Computed values

Calculations on the (0 1 1) surface plane of F₅RbSb (space group P1, No. 1) with r²SCAN+rVV10 yield an electron affinity at the semilocal level of 3.92 eV and a semi-local DFT ionization potential (IP) of 7.66 eV.
Calculations on KIn(CN)4 (space group I41/a) with r2SCAN yield a net magnetization of 0.00 μB/atom.
Calculations on AlN₂Ta (space group P6₃/mmc, No. 194) with r2SCAN yield an atomic volume of 9.4 Å³ per atom.
Calculations on B₂Ir₅Mg₂Zn (space group P4/mbm, No. 127) with r2SCAN yield an elongation of the equilibrium crystal shape of 1.14, a Wulff shape flatness of 1, a proportion of the equilibrium particle surface occupied by the dominant facet type of 38 %, a Wulff-averaged surface energy of 2.138 J m-2, an energy of formation of a 5 nm nanocrystal of -0.289 eV/atom and a sphericity of the Wulff shape of 0.95.
Calculations on the (02-21) surface of ScNi6Ge4 (space group R-3m) with r2SCAN (remark: perhaps lowered by a distortion) yield a surface energy of 1.33 J m-2.
With r²SCAN+rVV10, we obtain for the (2 3 0) surface plane of Mg₃MoN₄ (space group Pmn2₁, No. 31) a surface energy of 1.49 J m-2.
Calculations on the (0 0 1) surface plane of N₅Y₄Zr (space group I4/m, No. 87) with r2SCAN (remark: on (001), N next to Y, H to N and Y) yield a r2SCAN E_act for NH₃_ads dissociation of 0.45 eV and a TS energy for NH₃ bond scission calculated with the r2SCAN meta-GGA of -0.227 eV.
Calculations on the (0 1 0) surface plane of KNb₄O₁₈Sb₅ (space group Cm, No. 8) with r²SCAN+rVV10 yield an electron affinity at the semilocal level of 4.58 eV and a semi-local DFT ionization potential (IP) of 7.35 eV.
With r2SCAN, we obtain for a neutral zinc vacancy (V_{Zn}) in K₂Te₂Zn (space group Ibam, No. 72) (Zn-rich conditions) an E_form of 2.50 eV.
With the study of a defect (r²SCAN, against HSE06's band edges), we obtain for substitutional indium on the silicon site (In_{Si}) in As₄MgSi₂Zn (space group I-4, No. 82) an E_f(defect) at EF = (EV + EC)/2 for the most favorable chemical potentials of 0.37 eV and a defect formation energy at mid-gap on the lowest-energy site under the most favorable growth conditions of 0.37 eV.
Calculations on the (1 1 0) surface plane of zinc-blende Ge₀.₅Si₀.₅ with r2SCAN (remark: on (110), nearest to Si) yield a final-state energy for CH₄ dissociation onto adjacent sites (r2SCAN) of -0.23 eV.
With r²SCAN, against HSE06's band edges, we obtain for hydrogen in an interstitial position (Hᵢ) in weberite-type La₃O₇Ta a donor level below the CBM of 1.41 eV, an EA − EV of 3.59 eV, an energy separation between the deepest defect level and the nearest band edge of 1.41 eV and a formation energy of H_i⁺ at the VBM relative to H₂ gas of -2.08 eV.
With B3LYP, we obtain for Ba₈Bi₈In₈O₄₈Sr₇Zr (space group P1, No. 1) a density ρ of 7.02 g cm⁻³ and an energy above the convex hull of competing phases of 46 meV per atom.
Calculations on Ag8Cu8Zn7HfSn8Se32 (space group P1) with r²SCAN+rVV10 yield a net magnetization of 0.00 μB/atom.
With an optimally tuned hybrid with spin-orbit coupling, we obtain for SbSiTe₃ (space group R-3, No. 148) a theoretical E_gap of 0.60 eV. Experimentally, SbSiTe3 (R-3) has a band gap of 0.6 eV (powder, optical absorption edge).
Calculations on the (1 0 0) surface plane of rock-salt PbPo (atoms: as cut, against: InP) with r²SCAN+rVV10 yield a semi-local DFT ionization potential (IP) of 4.61 eV and an electron affinity at the semilocal level of 4.03 eV.